DFT results

Co3Ni13 (Amm2, orthorhombic) was studied in r2SCAN+rVV10, where its ΔEf equals 0.03 eV per atom. Within DFT-r2SCAN, Sr3P4 (Fdd2) is found to have a ΔEf of -1.15 eV per atom. CoNiU (Imma, orthorhombic) (non-spin-polarized) was studied in DFT-r2SCAN, where its ΔEf equals -0.08 eV per atom. Within DFT-r2SCAN, V2P (divanadium phosphide) (Pnma, orthorhombic) is found to have a ΔEf of -0.87 eV per atom. Experiment gives Au3Pd (alloy, Fm-3m) a formation enthalpy of -32 kJ/mol (298 K, direct reaction calorimetry). Au3Pd (I4/mmm, tetragonal) was studied in r2SCAN+rVV10, where its ΔEf equals -0.09 eV per atom. Be2N2Sr (I4/mcm, tetragonal) was studied in DFT-r2SCAN, where its ΔEf equals -1.22 eV per atom. SrTi2O5 (Cmcm) was studied in DFT-r2SCAN, where its ΔEf equals -3.34 eV per atom. Within DFT-HSE06, MgBeS2 (Pna21) is found to have a ΔEf of -1.34 eV per atom. Within DFT-r2SCAN, AlMg4Sc3 (Im-3m, cubic) is found to have a ΔEf of -0.01 eV per atom. Within r2SCAN+rVV10, BaMg2P2 (P-3m1, trigonal) is found to have a ΔEf of -1.13 eV per atom. Ti2NbBi (P42/mmc) was studied in DFT-r2SCAN, where its ΔEf equals -0.11 eV per atom. Within DFT-r2SCAN, BGe3Ta5 (P63/mcm, hexagonal) is found to have a ΔEf of -0.50 eV per atom. FeGaTa4 (P4/mcc, tetragonal) was studied in DFT-r2SCAN, where its ΔEf equals -0.16 eV per atom. When GaPO4 (P3121) is measured, the formation enthalpy is -1413 kJ/mol (trigonal). quartz-type gallium orthophosphate was studied in r2SCAN+rVV10, where its ΔEf equals -2.35 eV per atom. Within DFT-r2SCAN, N2SiTi3 (P63/mmc, hexagonal) is found to have a ΔEf of -1.52 eV per atom. Within PBE0, NaErF4 (sodium erbium fluoride) (I41/amd, tetragonal) is found to have a ΔEf of -3.89 eV per atom. Within DFT-PBEsol, Ca3Ge2La (Pmc21, orthorhombic) is found to have a ΔEf of -0.61 eV per atom. Within DFT-r2SCAN, AuY (Cmcm, orthorhombic) is found to have a ΔEf of -0.96 eV per atom. Cu4Pr3Si4 (Immm, orthorhombic) was studied in DFT-r2SCAN, where its ΔEf equals -0.57 eV per atom. AlO6Sc3 (R-3, rhombohedral) was studied in DFT-r2SCAN, where its ΔEf equals -3.72 eV per atom. Within DFT-r2SCAN, TiWTc (Cmcm) is found to have a ΔEf of -0.41 eV per atom. Within DFT-PBEsol, Sc2C (discandium carbide) (P-3m1, trigonal) is found to have a ΔEf of -0.46 eV per atom. BiNSr4Te (P4/nmm, tetragonal) was studied in r2SCAN+rVV10, where its ΔEf equals -1.34 eV per atom. Within r2SCAN+U+rVV10, CuNaO (I4/mmm, tetragonal) is found to have a ΔEf of -1.14 eV per atom.